Computed values

1. Sr2CdBi2 (space group Cmc21): LAK conduction-band effective mass 0.04 mₑ
2. Zn₂InSb₂ (space group P-3m1): HSE06 K_0 44 GPa
3. Mg₂CdZnO₄ (space group P-4m2), +1% strain applied along the [001] axis: M06-SX calculated energy gap 3.2 eV
4. Ga₄PAs₂Sb (space group P-42m): GFN1-xTB (tight binding) wavenumber of the lowest-lying optical phonon at the Brillouin zone centre (negative if imaginary) 53.66 cm⁻¹
5. ordered MgSe₀.₅S₀.₅ (space group P-4m2), (2+2) SL: r2SCAN theoretical density 2.726 g/cm3, mean NN distance 2.498 Å, unit-cell parameter a 4.104 Å, lattice parameter c 11.55 Å, mean interatomic distance between selenium and its 4 nearest neighbouring atoms 2.556 Å, mean interatomic distance between sulfur and its 4 nearest neighbouring atoms 2.464 Å
6. InAu₂Sb (space group Pm), +1.5% strain applied along the [010] axis: HSE06 (remark: doubtful: it relaxed to a cell whose proportions differ from the given one's by over 8%; without LO-TO splitting) ω_max(Γ) 139 cm⁻¹
7. ScSb3Se4TeS (space group Pm): rVV10 calculated energy gap 0.3 eV
8. ScSnTe (space group P4/nmm): LDA (remark: without LO-TO splitting) ω_max(Γ) 203 cm⁻¹
9. MgAs₄ (space group P2₁/c): PBEsol arithmetic mean of the Voigt and Reuss shear moduli 26.68 GPa, Young's modulus E in the Hill approximation 67.67 GPa, largest normal-mode wavenumber at the simulation cell's Brillouin-zone center 292.0 cm⁻¹, VRH Poisson's ratio 0.268, longitudinal acoustic velocity (polycrystalline average) 4.240 km/s, polycrystalline shear wave velocity 2.387 km/s
10. Co₂Ni₂AsP (space group Imma): r2SCAN mean interatomic distance between arsenic and its 5 nearest neighbouring atoms 2.282 Å
11. YTiPtPd (space group F-43m): optB86b-vdW formation energy -0.7 eV per atom
12. Y2Se3 (space group R-3m): HSE06+D3 theoretical density 4.792 g/cm3, mean NN distance 2.793 Å, unit-cell parameter a 4.126 Å, lattice parameter c 29.25 Å, mean Y-site bond distance (CN = 6) 2.880 Å [measured: Y2Se3 (Fddd): density = 5.13 g/cm³]
13. Co₃CuAl₄ (space group P4/mmm): LAK (remark: doubtful: it includes the strain energy of another functional's geometry) formation energy -0.4 eV per atom
14. magnesium telluride (space group P4/nmm): r2SCAN+D3(BJ) calculated minimum vertical band gap 2.358 eV [measured: MgTe (F-43m): band gap = 3.6 eV]
15. ZrGeO4 (space group I41/a), -0.8% biaxial strain in the (100) plane: rigid-ion Morse (force field) (remark: without LO-TO splitting) ω_max(Γ) 914 cm⁻¹ [measured: unstrained ZrGeO4 (I41/a): highest zone-centre phonon = 802 cm⁻¹ (powder, Raman spectroscopy)]
16. Mg₂LaPtGa (space group I4mm): PBEsol product of resistivity and electron mean free path along the c direction 18.88 10⁻¹⁶ Ω m²
17. bixbyite In2O3 (space group Ia-3): r2SCAN (remark: without LO-TO splitting) ω_max(Γ) 620 cm⁻¹ [measured: highest zone-centre phonon = 628 cm⁻¹ (cubic bixbyite, powder, 300 K, Raman scattering)]
18. ordered In₀.₈Al₀.₂P (space group I-4m2): LC-ωPBE calculated energy gap 6.4 eV [measured: In0.8Al0.2P (P63mc): band gap = 1.8 eV (nanostructure, 300 K, broad cathodoluminescence peak assigned to the shell)]
19. magnesia (space group P4₂/mnm), -0.5% strain applied along the [110] axis: r2SCAN directionally averaged lattice thermal conductivity κ_L at 300 K 80.03 W m-1 K-1, 300 K lattice thermal conductivity (LTC) transverse to the c axis 71.67 W m-1 K-1, phonon thermal conductivity along the c-axis at 300 K 96.74 W m-1 K-1, average lattice thermal conductivity of the isotopically pure crystal at 300 K 87.22 W m-1 K-1 [measured: unstrained MgO (Fm-3m): thermal conductivity = 60 W/(m K) (295 K), thermal conductivity = 38 W/(m K) (ceramic, 298 K), thermal conductivity = 52 W/(m K) (300 K, handbook value)]
20. ZrNb₃Pd₄Ga₄ (space group Cm): PET-OMat-S (machine-learned potential) K_0 149 GPa
21. GeS₂O₈ (space group C2/m): MGGAC (remark: doubtful) hole effective mass m_h* harmonically averaged over directions 5.231 mₑ
22. V₂PdCuS₄ (space group P-3m1): PET-MAD-S 1.6 (machine-learned potential) mean atomic volume 16 Å³ per atom
23. tellurium(VI) oxide (space group R-3c), external pressure of 2 GPa: PBEsol mean atomic volume 11 Å³ per atom [measured: TeO3 (R-3c) at ambient pressure: volume = 11.35 Å³/atom (diffraction)]
24. ordered Hf₀.₂₅Zr₀.₇₅O₂ (space group P1): BEEF-vdW mean atomic volume 12 Å³ per atom